1. Re3Co in P63/mmc, No. 194: LDA volume per atom 13.1 Å³/atom
2. Nb2WVO8 in P2/m: SevenNet-l3i5 (machine-learned potential) (remark: doubtful: it relaxed to a cell whose proportions differ from the given one's by over 8%) volume per atom 12.1 Å³/atom
3. ordered Nb3Al0.5Ga0.5 in Pm-3, No. 200: r2SCAN+rVV10 volume per atom 17.2 Å³/atom
4. YIn2Ga3N6 in P31m: GGA-PBEsol volume per atom 13.7 Å³/atom
5. rutile VO2 in P42/mnm: SevenNet-0 (machine-learned potential) (remark: doubtful: it relaxed to a cell whose proportions differ from the given one's by over 8%) volume per atom 10.3 Å³/atom; vs experimental value: volume 9.77 Å³/atom (diffraction)
6. Mo6AlPt in Pm-3, No. 200: LDA volume per atom 14.9 Å³/atom
7. ordered Al0.5In0.5N in P4/mmm, No. 123: PET-OMat-S (machine-learned potential) volume per atom 11.0 Å³/atom
8. ordered ZnTe0.25S0.75 in P-43m, No. 215: GGA-PBEsol volume per atom 21.1 Å³/atom
9. CoWP in Pnma, No. 62: r²SCAN volume per atom 12.0 Å³/atom
10. Mg2Zn3CdSSe5 in P3m1, No. 156: GGA-PBE volume per atom 25.1 Å³/atom
11. cerussite (lead carbonate) in Pnma, No. 62: GGA-PBE volume per atom 14.1 Å³/atom; vs experimental value: volume 13.54 Å³/atom (diffraction)
12. PtNiSi2 in Pmc21: GGA-PBE volume per atom 13.8 Å³/atom